Computed values

Formula, Space group, System, Theory, Remark, Result, expt.
barium niobium oxide Ba₃Nb₂O₇, I4/mmm, -, r2SCAN with the coupling to phonons, -, "Sommerfeld coefficient γ in r2SCAN, with any correction for spin-orbit coupling 7.59 mJ/(mol K²)", -
In₃Se₂S₂, C2/m, -, r2SCAN+rVV10, -, density 5.72 g/cm³; energy above competing phases 32 meV/atom; cohesive energy 3.47 eV/atom; states at Fermi level 0.17 per eV per atom, -
wurtzite-derived Mg₂SbN₃, -, -, "derived from AMSET without the carriers' screening of phonons (r2SCAN's bands fitted to HSE06's, with spin-orbit coupling), and from the phonons' Boltzmann equation (r2SCAN+rVV10)", -, peak figure of merit with holes at 900 K for the lattice scaled from 300 K 0.0284, -
ilmenite-type TiSnO3, R-3, -, HSE, -, calculated band gap 1.89 eV, "band gap = 1.82 eV (powder, diffuse reflectance)"
Fe-langasite Ba₃Fe₃SbSi₂O₁₄, -, -, r²SCAN, the magnetic order is undecided, largest atomic moment 3.72 μB; magnetisation 0.17 T; lead of parallel spins over the best other order -22 meV per magnetic atom, "ordered moment = 4.26 μB (for Fe, 1.8 K, neutron powder diffraction)"
Sc-Hf-Nb-Co compound ScHf₂NbCo₈, R3m, "(011̄2) surface, non-spin-polarized", GGA-PBEsol, -, surface energy 2.74 J/m², -
hafnium carbide Hf₂C, P3̄m1, -, r²SCAN, -, volume 16.5 Å³ per atom, -
MgGaON, Pca21, -, r²SCAN, -, net magnetic moment 0.00 μB per atom, -
CuGe₁₂Si₁₆P₃ (100), P1, -, r²SCAN, may be polar, surface energy 1.23 J/m², -
titanium tin oxide Ti₃SnO₈, Cmmm, -, r2SCAN+rVV10, -, calculated band gap 2.18 eV, -
gallium aluminum antimonide GaAl₄Sb₅, I4̄, -, r²SCAN, -, formation energy -0.26 eV per atom, -
scandium disilicide, Cmmm, -, r²SCAN, -, volume 16.9 Å³ per atom, ScSi2 (P6/mmm): volume = 15.02 Å³/atom (diffraction)
AgCd2InS4, Cm, -, r2SCAN+rVV10, -, formation energy -0.65 eV per atom, -
Hf-Mo-Zn compound HfMoZn₄, F4̄3m, (100) surface, r²SCAN, -, work function 4.28 eV, -
Sr-Pt-Zn compound SrPtZn, Pnma, (101) surface, r²SCAN, -, work function 2.39 eV, -
Y3RuGe2, Pnma, -, r²SCAN, -, "resistivity times mean free path 45.6 10⁻¹⁶ Ω m²; resistivity times mean free path, along the best axis 21.1 10⁻¹⁶ Ω m²; resistivity times mean free path, along the worst axis 115.7 10⁻¹⁶ Ω m²; spin polarisation of the current, negative for the minority spin 0.00 %", -